First-principles data

W4Hf3Si5 (Cm), +1.5% biaxial strain in the (001) plane, other dimensions held | GGA-PBE | average nearest-neighbour interatomic distance: 2.557 Å | min. Hf–1NN distance: 2.740 Å | longest Hf–neighbour distance in the first coordination sphere: 3.636 Å
orthorhombic NbCu2KSe4 (#40), -2.4% biaxial strain parallel to (001) | MACE-MPA-0 (machine-learned potential) | strain energy per atom: 3.228 meV atom⁻¹ | mean in-plane stress σ∥ (positive = tensile): -0.859 GPa
orthorhombic Al2In2Ca (#44) | PET-OMat-S (machine-learned potential) (remark: doubtful: it relaxed to a cell whose proportions differ from the given one's by over 8%) | formation energy: -0.2 eV per atom
Co2ZrSi2 (I4/mmm), +0.75% shear strain between [100] and [001] | GGA-PBE | calculated Eg: 0.0 eV
tetragonal TaRb3O8 (#121) | GGA-PBEsol | crystal density: 4.750 g/cm^3 | average nearest-neighbour interatomic distance: 1.866 Å | unit cell dimension a: 7.051 Å | c-axis length: 7.950 Å | mean first-shell distance at the Rb site: 2.838 Å [experiment: a = 7.062 Å (single crystal, 293 K, single-crystal X-ray diffraction)]
MoSe2, sheet, -1.5% biaxial strain in its plane | GFN1-xTB (tight binding) (remark: without LO-TO splitting) | highest Γ-point phonon frequency: 308 1/cm
SrC2-I | GGA-PBEsol | lowest optical phonon frequency at Γ (imaginary shown as negative): 194.8 1/cm | mean high-frequency relative permittivity: 3.721 | orientationally averaged refractive index in the long-wavelength limit: 1.929 | double refraction (ne − no): 0.200
GeSiN2O (P21), +1.2% biaxial strain in the (001) plane | GGA-PBEsol | strain energy per atom: 2.827 meV atom⁻¹ | mean in-plane stress σ∥ (positive = tensile): 2.993 GPa
monoclinic V2NbTaO10 (#6) | GGA-PBE | unit cell dimension a: 5.504 Å | length of lattice vector b: 3.452 Å | c-axis length: 11.87 Å | crystal density: 3.944 g/cm^3 | average nearest-neighbour interatomic distance: 1.788 Å | angle between the a and c axes of the conventional cell: 90.05 °
WTaC2 (P4/mmm) | GGA-PBE | elastic constant C13: 125.8 GPa | elastic constant C33: 747.1 GPa | elastic constant C44: 163.2 GPa | Poisson's ratio νH in the Hill approximation: 0.253 | polycrystalline longitudinal sound velocity: 6.440 km s⁻¹ | polycrystalline transverse sound velocity: 3.701 km s⁻¹
dolomite-type MgB2SnO6 | r²SCAN | cell volume per atom: 10 A^3/atom [experiment: volume 9.55 Å³/atom (diffraction)]
orthorhombic TaBiSn2O6 (#25), fixed Pb2BiTaO6 cell | r2SCAN+rVV10 | average nearest-neighbour interatomic distance: 2.059 Å | ⟨dNN⟩ (Sn site, 6-fold coordination): 2.536 Å
orthorhombic Ta3N5 (#44), +1.5% biaxial strain parallel to (001) | GGA-PBEsol | cell volume per atom: 12 A^3/atom [experiment: unstrained Ta3N5 (Cmcm): volume 12.73 Å³/atom (diffraction)]
MgZn3O4 (Amm2), -2.4% biaxial strain in the (010) plane | SCAN | direction-averaged hole mass mh (harmonic mean): 0.720 m_0
monoclinic PtHfS4 (#10), +1.5% biaxial strain in (100), no Poisson relaxation | r2SCAN+D3(BJ) | direction-averaged hole mass mh (harmonic mean): 0.763 m_0 | strain energy per atom: 4.612 meV atom⁻¹ | mean in-plane stress σ∥ (positive = tensile): 2.467 GPa
trigonal GaInN2 (#156), applied [0001]–[1-100] shear of +3.6% | PET-OMat-S+D3(BJ) (machine-learned potential) | strain energy per atom: 3.458 meV atom⁻¹ | stress in shear: 2.247 GPa